{"formula": "ordered RbI0.8Br0.2", "sg": "P-6m2", "xc": "r²SCAN+rVV10", "density ρ [g/cc]": 3.59, "ΔE vs. competing phases [meV atom⁻¹]": 17, "atomisation energy per atom [eV atom⁻¹]": 2.89}
{"formula": "geversite (PtSb2)", "xc": "the RPA on formation and cohesion (on PBEsol's orbitals)", "RPA energy of formation ΔE_f [eV atom⁻¹]": -0.54, "observed": "formation enthalpy = -159.6 kJ/mol (powder, high-temperature direct synthesis calorimetry)"}
{"formula": "ZnTa2O6", "sg": "P21/c", "xc": "HSE06", "calculated energy gap [eV]": 4.64, "observed": "ZnTa2O6 (Pbcn): band gap = 4.36 eV"}
{"formula": "ordered ZrI0.5Br1.5", "sg": "Pm", "xc": "HSE06", "calculated direct gap E_g^dir [eV]": 1.09}